Computed values

r2SCAN0 run on Ca15ZnO16 (space group I41/amd) finished: enthalpy of formation = -2.63 eV atom⁻¹
a hybrid's calculation of manganese's light (HSE06 ΔSCF on r2SCAN+U's structure, scaled to measurement) run on CaLa2SnO6 (space group #14) finished: Mn²⁺ photoluminescence (PL) energy = 1.97 eV
BEEF-vdW, on RPBE's structures run on Pt4Si3As (space group P21), (100) surface, slab: large finished: ΔE_ads of H* (DFT, BEEF-vdW) = -0.61 eV, CO adsorption energy (BEEF-vdW) = -0.43 eV, BEEF-vdW adsorption energy difference E_ads(H) − E_ads(CO) = -0.19 eV
HSE06 run on CuPt-ordered GaAs0.5P0.5 finished: enthalpy of formation = -0.47 eV atom⁻¹
r²SCAN run on CoTaO4 (space group #109) finished: enthalpy of formation = -2.29 eV atom⁻¹
r2SCAN+rVV10 run on SrYS2 (space group P4/nmm) finished: K0 = 74 GPa
r²SCAN run on La2Ni2Zn(010) surface (space group #71), nonmagnetic calculation finished: workfunction = 3.38 eV
r²SCAN run on BaCaGeO4 (space group #62) finished: Eb (hydrogenic donor) = 37.1 meV, hydrogenic donor radius = 12.1 Å, ε_static (point-charge screening) = 16.5
HSE06 run on CaPd3Ti4O12 (space group Im-3) finished: computed band gap Eg = 2.15 eV
r²SCAN run on HfZrBeGe3Se (space group #129) finished: cell volume per atom = 17.1 A^3/atom
HSE06 run on tetragonal SrTiO3 finished: computed band gap Eg = 3.38 eV [expt.: band gap = 3.22 eV (perovskite, single crystal, 8 K, photoluminescence)]
HSE06 run on LaBi7Fe6(BO3)14 (space group #148) finished: maximum local magnetic moment = 4.08 μ_B, magnetization = 0.00 T, E(lowest non-FM order) − E(FM) = -5 meV per magnetic atom